First-principles data

| Crystal | Symmetry | Case | Functional | Remark | Result | measured |
|---|---|---|---|---|---|---|
| r-BN | - | atomically thin sheet, 1 layer | vdW-DF-C09 | - | calculated band gap 4.55 eV | BN (R3m): optical gap = 6.15 eV (film, 1 layer, 4 K, deep-UV reflectance contrast) |
| trigonal Cd2SeTe | P3m1 | (11-20) slab, 13.3 Å film | DFT (PBEsol) | - | electron affinity χ 4.30 eV | - |
| C40 TaSi2 | P6422 | - | DFT (PBE) | - | volume 14.7 Å³/atom | volume = 14.47 Å³/atom (diffraction) |
| MoSeS | - | atomically thin sheet | GFN1-xTB (tight binding) | - | calculated band gap 1.30 eV | - |
| monoclinic NiFeBa4O8 | Pc | neutral oxygen-site vacancy (V_O) (site 8 of 8), 28-atom cell | DFT (PBE) | - | mean radial shift ⟨Δr⟩ of the defect's first neighbours (negative if inward) 0.210 Å; maximum host-atom displacement 0.673 Å | - |
| monoclinic BaSeS3 | P2_1/m | (001) slab, 13.6 Å film | r2SCAN+D3(BJ) | - | ionization energy 5.13 eV | - |
| tetragonal TiZrPb2O6 | P4mm | fluorine substitutional on oxygen (F_O) (next to 1 Zr), 1 in 24 | DFT (PBE) | doubtful: the moment doesn't fit the electron count, so bands are partly filled on this k-mesh | total magnetic moment per cell 0.704 Bohr magnetons; maximum spin magnetic moment on a single atom 0.146 Bohr magnetons | - |
| rhombohedral AlInSc2O6 | R3 | cerium substitutional on scandium (Ce_Sc) (site 1 of 2), 1 in 8 | DFT (PBEsol) | - | total magnetic moment per cell 0.925 Bohr magnetons; maximum spin magnetic moment on a single atom 0.786 Bohr magnetons | - |
| orthorhombic KIF4 | Fmmm | selenium substitutional on iodine (Se_I), 1 in 4 | PBE0@PBE | - | calculated E_LUMO − E_HOMO 3.313 eV; total magnetic moment per cell 1 Bohr magnetons; maximum spin magnetic moment on a single atom 0.369 Bohr magnetons | - |
| rhombohedral W2Hf2C3 | R-3m | nitrogen substitutional on carbon (N_C) (next to 3 Hf and 3 W), 1 in 12 | DFT (PBE) | - | substitutional energy -0.64 eV | - |
| monoclinic PtSnS2Se2 | P2/m | atomically thin sheet, 1 layer | DFT-LDA | - | ionization energy 6.12 eV | - |
| rhombohedral InScCdO4 | R3m | (11-20) slab, 8.7 Å film | r2SCAN meta-GGA | - | ionization energy 5.64 eV | - |